First-principles data

Q: What does GGA-PBE give for Ta2In3 [P4/m, no. 83]?
A: The electronic DOS in a window of about ±0.2 eV centered on the Fermi energy is 0.562 states/eV per atom.

Task: estimate the rev-vdW-DF2 result for Pt2Bi2Te5 [P-3m1].
Answer: electronic DOS in a window of about ±0.2 eV centered on the Fermi energy 0.521 states/eV per atom

Q: What does GGA-PBEsol give for Ga2CS [R3m, no. 160]?
A: The E_f is -0.03 eV atom⁻¹.

Q: What does HSE06@PBE give for BaSrHfZrO6 [F-43m, no. 216]?
A: The calculated lowest direct band-gap energy E_dir is 5.222 eV.

Q: What does mBJ give for CaCdSSe [Pmm2, no. 25] (remark: doubtful)?
A: The calculated bandgap is 0.23 eV.

Task: estimate the GGA-PBEsol result for Fe8PtNi3 [P-3m1, no. 164] (+1.5% strain along [0001], no Poisson relaxation).
Answer: ⟨d_NN⟩ 2.511 Å, minimum first-shell distance around Fe 2.500 Å and maximum first-shell bond length around iron 2.704 Å

Q: What does GGA-PBEsol give for LiMgPtSn [F-43m, no. 216] (remark: doubtful)?
A: The average Fermi velocity is 9.787 10⁵ m/s.

Q: What does GGA-PBE give for Nb4AsP3 [P1, no. 1]?
A: The calculated bandgap is 0.00 eV.

Q: What does LDA give for CsAlSiO4 [P1]?
A: The energy relative to the ordered Pna21 structure is 56.63 meV atom⁻¹.

Task: estimate the GGA-PBEsol result for a freestanding sheet of zirconium monochloride (-0.8% in-plane biaxial strain).
Answer: ⟨d_NN⟩ 2.602 Å, geometric thickness (center to center of the outermost atoms) 5.850 Å, minimum first-shell distance around Cl 2.602 Å and maximum first-shell bond length around chlorine 2.602 Å

Q: What does GGA-PBEsol give for IrRu [P4/mmm, no. 123]?
A: The density is 17.78 g/cm3, the ⟨d_NN⟩ is 2.682 Å, the a-axis lattice constant is 2.682 Å, the cell parameter along the c axis is 3.806 Å and the average distance from the Ru site to its 12 nearest neighbors is 2.685 Å.

Q: What does GGA-PBE give for Ti5Cr2Cu21 [P-3m1, no. 164]?
A: The largest local spin magnetic moment μ_spin is 3.390 μB.

Task: estimate the GGA-PBE result for cubic cesium lead fluoride.
Answer: E_f -2.52 eV atom⁻¹

Task: estimate the PBE+U result for K3Fe2F7 [I4/mmm, no. 139].
Answer: E_f -2.84 eV atom⁻¹

Task: estimate the GGA-PBEsol result for Hf2Zr2CN3 [Imm2, no. 44] (+2% biaxial strain parallel to (010)).
Answer: electronic DOS in a window of about ±0.2 eV centered on the Fermi energy 0.271 states/eV per atom, energy difference ΔE with respect to the unstrained lattice 17.71 meV atom⁻¹ and mean in-plane normal stress in the tension-positive convention 11.58 GPa

Task: estimate the rev-vdW-DF2 result for PtSiCSn [P3m1, no. 156].
Answer: electronic DOS in a window of about ±0.2 eV centered on the Fermi energy 0.295 states/eV per atom

Task: estimate the GGA-PBEsol result for Ge3S2Se [P-3m1, no. 164].
Answer: mean atomic volume 19.8 Å^3/atom

Q: What does GGA-PBE give for La4N2Se3 [Pnnm, no. 58] (same cell size and shape as La4N2S3)?
A: The calculated lowest direct band-gap energy E_dir is 1.489 eV.

Q: What does PET-OMAD-S (machine-learned potential) give for In5P3AsSb [R3m, no. 160]?
A: The compression modulus is 55 GPa.

Q: What does rSCAN give for HfW2TiO8 [Pm, no. 6] (under 8 GPa)?
A: The electronic DOS in a window of about ±0.4 eV centered on the Fermi energy is 0.358 states/eV per atom.

Task: estimate the GGA-PBE result for InTe [Fm-3m] (+1% biaxial strain in the (001) plane) (remark: without LO-TO splitting).
Answer: highest-frequency Γ mode without LO–TO splitting 88 cm⁻¹

Q: What does HSE06@PBE give for Hf2N2O [I4/mmm, no. 139] (under 4.5 GPa)?
A: The calculated bandgap is 3.12 eV.

Q: What does r²SCAN give for TaNbSb2O10 [Pm, no. 6]?
A: The calculated bandgap is 0.20 eV.

Task: estimate the PBE+D3(BJ) result for In3GaSe4 [P3m1].
Answer: compression modulus 27 GPa

Task: estimate the GGA-PBEsol result for PdNi6CuIn4 [Pmm2, no. 25] (remark: doubtful: it includes the strain energy of another functional's geometry).
Answer: E_f -0.02 eV atom⁻¹

Q: What does r²SCAN give for HfTi3Si4 [P21/m] (P21/m order with 40% unlike pairs)?
A: The density is 5.882 g/cm3, the ⟨d_NN⟩ is 2.497 Å, the a-axis lattice constant is 5.058 Å, the b lattice parameter is 3.667 Å, the cell parameter along the c axis is 13.22 Å and the ∠(a, c) of the conventional cell is 90.51 °.

Task: estimate the LDA result for LiAlTaP3 [Ama2, no. 40].
Answer: electronic DOS in a window of about ±0.4 eV centered on the Fermi energy 0.301 states/eV per atom

As measured, unstrained AuBr (P42/ncm) has a volume of 28.02 Å³/atom (diffraction).
Q: What does PET-MAD-S 1.6+D3(BJ) (machine-learned potential) give for gold(I) bromide [P42/ncm, no. 138] (uniaxial strain ε = -2.25% along [100])?
A: The mean atomic volume is 27.2 Å^3/atom.

When VMn (Pm-3m) is measured, the volume is 12.19 Å³/atom (diffraction).
Q: What does GGA-PBE give for CsCl-type VMn?
A: The mean atomic volume is 11.8 Å^3/atom.

Q: What does LDA give for half-Heusler zirconium nickel tin (+1% biaxial strain parallel to (001))?
A: The energy difference ΔE with respect to the unstrained lattice is 3.417 meV atom⁻¹ and the mean in-plane normal stress in the tension-positive convention is 2.984 GPa.

Task: estimate the PET-OMat-S (machine-learned potential) result for CoNi3GeSi [P3m1, no. 156].
Answer: mean atomic volume 11.3 Å^3/atom

In experiments on NaS (R-3m), the volume is 26.23 Å³/atom (diffraction).
Task: estimate the GGA-PBEsol result for sodium disulfide [Fm-3m, no. 225].
Answer: mean atomic volume 21.9 Å^3/atom